Calculated properties

Within PBE, Cs2AgInCl6 double perovskite (Fm-3m) is found to have a volume of 30.3 Å³ per atom. In the lab, it shows a volume of 28.68 Å³/atom (213 K, diffraction). bixbyite In2O3 (Ia-3) was studied in RPBE, where its volume equals 14.0 Å³ per atom. Experiment gives it a volume of 12.94 Å³/atom (diffraction). tetragonal PtHg (#123) was studied in optB88-vdW, where its volume equals 18.1 Å³ per atom. When it is measured, the volume is 16.88 Å³/atom (diffraction). Within PBEsol, tetragonal aurous iodide (#138) is found to have a volume of 31.4 Å³ per atom. In the lab, it shows a volume of 32.48 Å³/atom (diffraction). Within PBE, pyrite cobalt disulphide is found to have a volume of 13.9 Å³ per atom. Experiment gives it a volume of 14.16 Å³/atom (295 K, diffraction). Within PBE+D3, V4O7 (P-1) is found to have a volume of 10.0 Å³ per atom. When it is measured, the volume is 10.04 Å³/atom (diffraction). Within r2SCAN+D3, orthorhombic thallium lead triiodide (#63) is found to have a volume of 41.1 Å³ per atom. In the lab, TlPbI3 (Cmcm) shows a volume of 40.81 Å³/atom (diffraction). Within vdW-DF2, triclinic Pb₂V₂O₅(SeO₃)₂ (#2) is found to have a volume of 15.4 Å³ per atom. When it is measured, the volume is 14.04 Å³/atom (293 K, diffraction).